Computed values

We ran PBEsol+D3(BJ) on phenanthrene (C<sub>14</sub>H<sub>10</sub>) and found that its hole mass (harmonic mean over directions) is 2.335 m_e.

When As<sub>2</sub>AuCs<sub>5</sub> (R-3m) is calculated with MN15-L, the mean electron effective mass is 0.43 m_e.

When Au<sub>6</sub>Ga (R-3) is calculated with HSE06, the formation energy is -0.04 eV/atom.

When Ga<sub>3</sub>TiV<sub>2</sub> (Cmmm) is calculated with MACE-MPA-0 (machine-learned potential) (remark: without LO-TO splitting), the highest zone-center phonon frequency is 263 cm-1.

When CsRb3P2I10 (Pmm2) is calculated with HSE06, the formation energy is -0.92 eV/atom.

We ran WC on Cd<sub>3</sub>Se<sub>5</sub>SnZn (R3m) and found that its density of states within about 0.2 eV of the Fermi level is 0.127 states/eV per atom.

We ran HISS on C<sub>10</sub>H<sub>12</sub>N<sub>4</sub>O<sub>5</sub>Te (P1) and found that its calculated band gap is 4.16 eV.

We ran r2SCAN on Ge<sub>4</sub>O<sub>9</sub>Pb (C2) (+2.4% uniaxial deformation along [100]) (remark: doubtful) and found that its hole mass (harmonic mean over directions) is 2.925 m_e.

When GaVO4 (Pnc2) is calculated with mBEEF, the calculated smallest direct gap is 2.217 eV.

We ran r2SCAN+SOC on NaFeH3 (P63/mmc) (spins parallel) and found that its net magnetic moment is 0.39 μB/atom.

When AlFe<sub>2</sub>Zn (I4/mmm) (AFM, alternating (110) planes) is calculated with HSE06 (remark: doubtful: it includes the strain energy of another functional's geometry), the energy relative to the ferromagnetic start is 222.5 meV per Fe atom.

We ran PET-OMAD-S+D3(BJ) (machine-learned potential) on wurtzite TeZn (P6<sub>3</sub>mc) (+1% uniaxial deformation along [11-20]) and found that its energy relative to the unstrained cell is 0.493 meV/atom and its uniaxial stress, positive in tension is 0.600 GPa.

We ran PBEsol on FHLa<sub>2</sub>S<sub>2</sub> (P-6m2) and found that its elastic Debye temperature is 385.7 K.

We ran AM05 on ordered Sn<sub>2.5</sub>Ge<sub>0.5</sub>N<sub>4</sub> (R-3m) and found that its mean electron effective mass is 0.10 m_e.

We ran PET-MAD-S 1.6 (machine-learned potential) on K2TaBr6 (Fm-3m) and found that its shear modulus (Hill average) is 7.45 GPa, its Young's modulus (Hill average) is 19.17 GPa, its elastic constant C11 is 20.87 GPa, its elastic constant C12 is 12.08 GPa, its elastic constant C44 is 10.60 GPa and its Poisson's ratio (Hill average) is 0.287.

When Mg2Ni3Si (R-3m) (-3% uniaxial strain along [0001]) is calculated with r2SCAN, the density of states within about 0.2 eV of the Fermi level is 0.339 states/eV per atom, the energy relative to the unstrained cell is 9.480 meV/atom and the uniaxial stress, positive in tension is -7.782 GPa.

When Se<sub>8</sub>TaW<sub>3</sub> (P-6m2) ((0001)-plane biaxial strain: -1.6%) is calculated with rev-vdW-DF2, the volume is 20.4 Å³/atom.

We ran PBEsol on PdSe (P6<sub>3</sub>/mmc) and found that its volume is 17.9 Å³/atom. Measurements on PdSe (P42/mbc) find a volume of 19.50 Å³/atom (153 K, diffraction).

We ran MACE-MPA-0+D3(BJ) (machine-learned potential) on AsClSe (P2<sub>1</sub>/m) and found that its bulk modulus is 21 GPa.

We ran mBEEF on C<sub>10</sub>H<sub>24</sub>P<sub>2</sub>O<sub>4</sub> (C2/m) and found that its mean electron effective mass is 2.10 m_e.

When La2AsBi (P4/mmm) is calculated with HSE03, the calculated band gap is 0.00 eV.

When Zr5Pt4Au (P4/mmm) is calculated with r2SCAN+rVV10, the formation energy is -0.88 eV/atom.

When Mg<sub>2</sub>S<sub>5</sub>Se<sub>2</sub>Sn<sub>5</sub> (R3m) is calculated with BEEF-vdW (remark: doubtful: it includes the strain energy of another functional's geometry), the formation energy is -0.69 eV/atom.

When C<sub>2</sub>Hf<sub>3</sub>S<sub>2</sub>Sc (P3m1) is calculated with LDA, the density of states within about 0.2 eV of the Fermi level is 0.329 states/eV per atom.